InGa₂N₃ (P6₃mc) by HSEsol => theoretical largest gap near E_F 1.738 eV, theoretical HOMO-LUMO gap 1.738 eV
Ga₂Al₃Sb₅ (Imm2), neutral aluminum antisite on the gallium site, supercell of 30 atoms by PBE0@PBE => theoretical largest gap near E_F 2.123 eV, theoretical HOMO-LUMO gap 2.123 eV
BeZnO2 (P3m1) by GGA-PBEsol => theoretical largest gap near E_F 2.138 eV, theoretical HOMO-LUMO gap 2.138 eV
zinc-blende BeSe (F-43m), neutral H interstitial, 54-atom cell by HSEsol => theoretical largest gap near E_F 1.324 eV, theoretical HOMO-LUMO gap 0.943 eV, total spin moment per cell 1 μB, maximum local spin moment 0.244 μB; vs lab value: undoped BeSe (F-43m): band gap 4.0 eV
chalcopyrite LiInTe₂, neutral indium vacancy, supercell of 32 atoms by GGA-PBE (remark: doubtful: the moment doesn't fit the electron count, so bands are partly filled on this k-mesh) => theoretical largest gap near E_F 1.281 eV, theoretical HOMO-LUMO gap 0.000 eV; vs lab value: undoped LiInTe2 (tetragonal, I-42d): band gap 1.5 eV (direct)
GaAlO₃ (Cm), aluminum-site germanium (4-fold site), 25% Ge doping by PBE+D3(BJ) (remark: doubtful: the moment doesn't fit the electron count, so bands are partly filled on this k-mesh) => theoretical largest gap near E_F 1.831 eV, theoretical HOMO-LUMO gap 0.000 eV; vs lab value: GaAlO3 (alloy, R-3c): band gap 6.45 eV (film, XPS energy-loss onset)
TeI, iodine-site chlorine (2-fold site) in a sheet, substitution level 1/16 by HSE03 => theoretical largest gap near E_F 1.371 eV, theoretical HOMO-LUMO gap 1.371 eV
Ta2O5 (Pmmn), N substituting for O (site 3 of 3), 5% N by GGA-PBE (remark: doubtful) => theoretical largest gap near E_F 1.208 eV; vs lab value: undoped Ta2O5 (phase not stated): band gap 4.0 eV
Ge₁₁Si (P3m1) by PBE0 => theoretical largest gap near E_F 0.883 eV, theoretical HOMO-LUMO gap 0.883 eV
CoF₂ (P4₂/mnm), neutral fluorine interstitial, supercell of 24 atoms by RPBE => theoretical largest gap near E_F 0.534 eV, theoretical HOMO-LUMO gap 0.000 eV
chalcopyrite ZnGeAs₂ (I4̄2d), zinc-site cadmium, substitution level 1/8 by mBJ => theoretical largest gap near E_F 1.015 eV, theoretical HOMO-LUMO gap 1.015 eV; vs lab value: undoped ZnGeAs2 (I-42d): band gap 1.15 eV
ScIn2AlO6 (R3), Cd substituting for Al, 1 in 4 by GGA-PBE => theoretical largest gap near E_F 2.036 eV, theoretical HOMO-LUMO gap 0.000 eV
HAlO₂ (Cmc2₁), neutral oxygen vacancy (4-fold site), supercell of 32 atoms by HSEsol => theoretical largest gap near E_F 4.414 eV, theoretical HOMO-LUMO gap 4.414 eV
Pb₂ZrTiO₆ (P4mm), oxygen-site nitrogen (next to 1 Ti), 4.17% N doping by r²SCAN => theoretical largest gap near E_F 2.235 eV, theoretical HOMO-LUMO gap 0.000 eV
SnSiGe₂ (P1) by PBE0 => theoretical largest gap near E_F 0.919 eV, theoretical HOMO-LUMO gap 0.919 eV
Mg₃SSe₂ (P3m1) by LDA => theoretical largest gap near E_F 2.195 eV, theoretical HOMO-LUMO gap 2.195 eV
HgZn₃S₄ (P3m1) by GGA-PBEsol => theoretical largest gap near E_F 0.738 eV, theoretical HOMO-LUMO gap 0.738 eV
Ge₃N₄ (I4̄3d), neutral interstitial hydrogen atom, supercell of 28 atoms by LAK => theoretical largest gap near E_F 2.305 eV, theoretical HOMO-LUMO gap 0.000 eV
Ga₃Al₂PAs₄ (R3m) by PBE0 => theoretical largest gap near E_F 2.558 eV, theoretical HOMO-LUMO gap 2.558 eV
Cs₂PtC₂ (P3̄m1), neutral cesium vacancy, supercell of 30 atoms by GGA-PBE => theoretical largest gap near E_F 1.317 eV, theoretical HOMO-LUMO gap 0.000 eV
SiO2 (P212121) by GLLB-SC => theoretical largest gap near E_F 9.831 eV, theoretical HOMO-LUMO gap 9.831 eV; vs lab value: SiO2 (phase not stated): band gap 9.0 eV (300 K)
In₆AlP₂As₅ (Cm) by r²SCAN => theoretical largest gap near E_F 0.667 eV, theoretical HOMO-LUMO gap 0.667 eV
BC₂N (P222₁), nitrogen-site phosphorus, -0.8% biaxial strain in the (010) plane, 1/8 doping by PBE0@PBE => theoretical largest gap near E_F 3.235 eV, theoretical HOMO-LUMO gap 3.235 eV; vs lab value: undoped BC2N (phase not stated): band gap 2.0 eV
CuAu-ordered GaAlN2 (P-4m2) by PBE0 => theoretical largest gap near E_F 4.904 eV, theoretical HOMO-LUMO gap 4.904 eV
In₃Ga₂AlP₆ (Cm) by B3LYP => theoretical largest gap near E_F 2.284 eV, theoretical HOMO-LUMO gap 2.284 eV
paraelectric CsH₂PO₄ by revPBE+D3 => theoretical largest gap near E_F 5.351 eV, theoretical HOMO-LUMO gap 5.351 eV
SiGe (Pm), neutral silicon antisite on the germanium site (site 1 of 4), supercell of 32 atoms by HSE => theoretical largest gap near E_F 0.969 eV, theoretical HOMO-LUMO gap 0.969 eV; vs lab value: Si0.5Ge0.5 (alloy, amorphous): optical gap 1.45 eV (film, hydrogenated a-Si,Ge:H, about 50 at.% Ge, glow discharge, Tauc plot)
trigonal Cs₃Sb₂Cl₉ (P321) by r²SCAN => theoretical largest gap near E_F 2.531 eV, theoretical HOMO-LUMO gap 2.531 eV; vs lab value: optical gap 2.96 eV (powder, diffuse reflectance)
Fe3Al2Si3 (P-1) by WC => theoretical largest gap near E_F 0.223 eV, theoretical HOMO-LUMO gap 0.223 eV; vs lab value: band gap 0.18 eV (polycrystal, Arrhenius plot of resistivity)
MgAl₂SiO₆ (P3̄m1), neutral magnesium vacancy, supercell of 40 atoms by PBE+D3(BJ) => theoretical largest gap near E_F 0.941 eV, theoretical HOMO-LUMO gap 0.000 eV
Ba₃SrMo₄O₁₆ (P1), oxygen-site fluorine (site 16 of 16), substitution level 1/32 by r²SCAN => theoretical largest gap near E_F 3.062 eV, theoretical HOMO-LUMO gap 0.889 eV
pyrochlore Y₂Ge₂O₇ (Fd3̄m) by PBEsol0 => theoretical largest gap near E_F 5.426 eV, theoretical HOMO-LUMO gap 5.426 eV